First-principles data

formula  space group  experiment  theory  volume [Å3/atom]
BaFe(SO4)2  C2/m  -  r2SCAN+U  14.2
monoclinic LiNiSi₂O₆  C2/c  -  r2SCAN+U  9.9
tetragonal KCa₂Sb₂  I4/mmm  -  r²SCAN  37.4
V2Fe4AlSi  R-3m  -  r²SCAN  11.2
LiCd2AlS4  Pm  -  HSEsol  22.2
orthorhombic U₅Si₂PO  Cmcm  -  r²SCAN  19.8
orthorhombic CsU₂Bi₂  Cmcm  -  PBE  38.7
orthorhombic SrCuScSe₃  Cmcm  -  HSE06  22.8
tetragonal RbFeZnP₂  I4̄m2  -  r²SCAN  21.9
MnIrF6  R-3  -  r²SCAN  12.5
monoclinic Li₅NiN₃  Cm  -  r²SCAN  9.5
tetragonal K₂AgCd₃As₃  P4/nmm  -  r²SCAN  25.8
KNa5Bi2  R-3m  -  r2SCAN+rVV10  28.4
orthorhombic CoAsO₄  Cmmm  -  r2SCAN+U  8.9
cubic Ba₂AgFeO₆  Fm3̄m  -  r2SCAN+U  13.2
tetragonal KCdP  P4/nmm  -  HSEsol  25.0
L10 FeNi  -  volume 11.49 Å³/atom (diffraction)  r²SCAN  11.2
tetragonal HgCdSiTe₄  I4̄  -  r²SCAN  33.1
triclinic C₂H₁₁P₂O₂N  P1  -  r2SCAN+D4  10.1
triclinic PdSiBr₇  P1̄  -  r2SCAN+rVV10  30.4
U4ZrN5  I4/m  -  r²SCAN  14.1
tetragonal AgHg₂AlS₄  I4̄  -  r2SCAN+rVV10  23.2
Bi2CoO5  Cmc21  -  r2SCAN+U  14.8
monoclinic Ag₂(HF₂)F₅  C2  -  r²SCAN  13.5